Q: What does DFT (PBEsol) give for ordered Ca2Zn0.5Cd0.5As2 (space group Cm, No. 8)?
A: The incompressibility is 49 GPa.

Q: What does HISS+SOC give for CsBrF6 (space group R-3m, No. 166) (ε_biax = +0.75% in the (11-20) plane)?
A: The theoretical smallest direct gap is 5.822 eV, the E(ε) − E(0) is 0.109 meV atom⁻¹ and the average in-plane stress (tensile positive) is 0.112 GPa.

Q: What does DFT (PBEsol) give for YAgIn5 (space group P4/mmm, No. 123)?
A: The formation energy from the elements is -0.26 eV/atom.

Q: What does r2SCAN meta-GGA give for La2NiGa (space group Amm2) (on the lattice of La2PtGa)?
A: The electronic density of states near the Fermi level (within about 0.2 eV) is 1.163 states/eV per atom and the average vF is 1.979 10⁵ m/s.

Task: estimate the DFT (PBEsol) result for Cr5Ta (space group P6/mmm, No. 191).
Answer: formation energy from the elements 0.25 eV/atom

Q: What does DFT (PBEsol) give for Sc2RuIn (space group P4/mmm, No. 123) (at p = 6 GPa)?
A: The lowest zone-center optical phonon frequency (negative if imaginary) is 121.1 cm-1.

Q: What does r2SCAN meta-GGA give for TlNbO3 (space group P4mm, No. 99)?
A: The lowest zone-center optical phonon frequency (negative if imaginary) is 71.82 cm-1.

Q: What does WC give for chalcopyrite ZnGeN2 (ε_biax = -0.5% in the (001) plane)?
A: The theoretical E_gap is 1.65 eV.
Experimentally, unstrained ZnGeN2 (Pna21) has a band gap of 3.2 eV (powder, diffuse reflectance at room temperature).

Task: estimate the DFT-LDA result for BaTa2O6 (space group P-31m, No. 162).
Answer: elastic stiffness constant C13 58.51 GPa, elastic stiffness constant C33 97.22 GPa, elastic stiffness constant C44 37.07 GPa, polycrystalline Poisson's ratio ν (Hill average) 0.324, polycrystalline P-wave velocity 4.639 km s⁻¹ and polycrystalline shear wave velocity 2.365 km s⁻¹

Q: What does r2SCAN+D3(BJ) give for Ba4MgTe5 (space group R-3m, No. 166) (remark: doubtful: it includes the strain energy of another functional's geometry)?
A: The formation energy from the elements is -1.85 eV/atom.

Task: estimate the vdW-DF result for In2Te3 (space group P21/m).
Answer: formation energy from the elements -0.33 eV/atom
As measured, In2Te3 (ZnS type, F-43m) has a formation enthalpy of -199 kJ/mol (298 K).

Q: What does r2SCAN+SOC give for Zn3PtSn8 (space group Pm-3m)?
A: The average volume per atom is 24.3 Å³/atom.

Task: estimate the r2SCAN meta-GGA result for GeSi2 (space group I-4m2, No. 119) (ε_biax = -1% in the (001) plane).
Answer: average volume per atom 20.6 Å³/atom

Q: What does PBEsol+D3 give for Cu2Sn (space group P-3m1, No. 164) (constrained to the Cu2Al lattice)?
A: The electronic density of states near the Fermi level (within about 0.2 eV) is 0.290 states/eV per atom.

Task: estimate the HSE06 hybrid DFT result for Fe2CrCSn (space group P4/mmm, No. 123) (+1.5% axial strain in the [001] direction) (remark: doubtful).
Answer: lowest zone-center optical phonon frequency (negative if imaginary) 117.2 cm-1

Task: estimate the PET-OMat-S (machine-learned potential) result for ordered Mg0.2Cd0.8Te (space group I-4m2, No. 119) (-3% (001) biaxial strain, out-of-plane dimension fixed) (remark: without LO-TO splitting).
Answer: highest optical phonon frequency at Γ 279 cm-1

Q: What does rev-vdW-DF2 give for As2Se3 (space group P-3m1, No. 164)?
A: The lowest zone-center optical phonon frequency (negative if imaginary) is 64.55 cm-1.

Q: What does r2SCAN meta-GGA give for Pb3ZnS4 (space group Amm2)?
A: The average volume per atom is 24.7 Å³/atom.

Task: estimate the SevenNet-l3i5+D3(BJ) (machine-learned potential) result for GdSF (space group P4/nmm, No. 129).
Answer: lowest zone-center optical phonon frequency (negative if imaginary) 80.14 cm-1

Q: What does r2SCAN meta-GGA give for GaAl6As7 (space group I-4m2, No. 119)?
A: The crystallographic density Dx is 3.921 g cm⁻³, the average nearest-neighbor distance is 2.458 Å, the unit-cell parameter a is 4.017 Å, the lattice parameter c is 39.68 Å and the mean distance d_avg of the 4 nearest atoms from the As site is 2.458 Å.

Task: estimate the GW (G0W0 from HSE06) result for GaPOS3 (space group P1, No. 1) (-2.4% axial strain in the [001] direction).
Answer: theoretical smallest direct gap 5.244 eV

Task: estimate the CHGNet 0.3.0 (machine-learned potential) result for SrPt5 (space group P6/mmm) (+2.4% biaxial strain in the (10-10) plane, other dimensions held).
Answer: lowest zone-center optical phonon frequency (negative if imaginary) 52.11 cm-1

Q: What does r2SCAN meta-GGA give for LuTaGe4 (space group Amm2, No. 38)?
A: The electronic density of states near the Fermi level (within about 0.2 eV) is 0.253 states/eV per atom.

Task: estimate the N12 result for NiFe2ZnN (space group P4/mmm, No. 123).
Answer: formation energy from the elements -0.16 eV/atom